Simulation summary

[DFT-r2SCAN] perovskite YTiO3 [Pnma], (010) surface (remark: may be polar): surface energy = 1.60 J m⁻²
[DFT-r2SCAN] Mn2In2Ge [P-3m1], (11-2) surface: vacuum work function = 4.24 eV
[r2SCAN+rVV10] Cs2TaNiSe4 [C2/c], (001) surface: IP = 3.67 eV
[DFT-r2SCAN] half-Heusler MgNiBi: average volume per atom = 19.9 A^3/atom
[DFT-r2SCAN] TaMnIr2 [I4/mmm]: largest local moment = 3.88 μ_B, volume magnetization μ_0M = 0.00 T, magnitude of the spin polarisation P at the Fermi energy = 0.00 %, min(E_non-FM) − E_FM = -85 meV per magnetic atom
[r2SCAN+rVV10] PaB4 (protactinium boride) [No. 127], (2 1 1) facet: surface energy = 2.52 J m⁻²
[DFT-r2SCAN] Ni3IrGe2 (nickel iridium germanide) [No. 26]: average volume per atom = 12.4 A^3/atom
[G0W0 with spin-orbit coupling] Li2In2SiSe6 [No. 9]: calculated bandgap energy = 2.95 eV; vs lab value: band gap = 2.54 eV (powder)
[DFT (LDA)] AlB2-type tantalum diboride [No. 191]: modulus of rigidity (G) = 221 GPa, Young modulus = 544 GPa; vs lab value: shear modulus = 228 GPa (powder), Young's modulus = 478 GPa (ceramic, 298 K, extrapolated to zero porosity)
[DFT-r2SCAN] AgZn2Al intermetallic [No. 25]: ΔH_f = 0.01 eV per atom
[DFT-r2SCAN] Ba3Lu4O9 [R32], (01-12) surface: surface energy = 0.95 J m⁻²
[DFT-r2SCAN] Ti10Ga3Sb3 (titanium gallium antimonide) [No. 42]: density = 6.32 g cm⁻³, energy above the convex hull of competing phases = 3 meV atom⁻¹, cohesive energy of the solid = 4.52 eV per atom, DOS at E_F = 0.58 per eV per atom
[DFT-r2SCAN] CuPdTe4 (copper palladium telluride) [No. 10], (1 1 1) facet: vacuum work function = 4.62 eV
[r2SCAN+U] Y8Ni3SnF32 (yttrium nickel tin fluoride) [No. 12]: density = 4.33 g cm⁻³, energy above the convex hull of competing phases = 87 meV atom⁻¹
[the study of a defect (r2SCAN+rVV10, against HSE06's band edges)] Ga4SnSb2Te [No. 121], Cd in an interstitial position (Cd(i)): ΔH_f of the defect at E_F = E_VBM + E_g/2 in its most favorable growth limit = 2.26 eV, formation energy of the interstitial with the Fermi level at midgap, referenced to the pure element = 2.06 eV
[DFT-r2SCAN] La8MnIr24Ga15 intermetallic [No. 35], non-spin-polarized: density = 13.43 g cm⁻³, cohesive energy of the solid = 5.88 eV per atom, DOS at E_F = 0.568 per eV per atom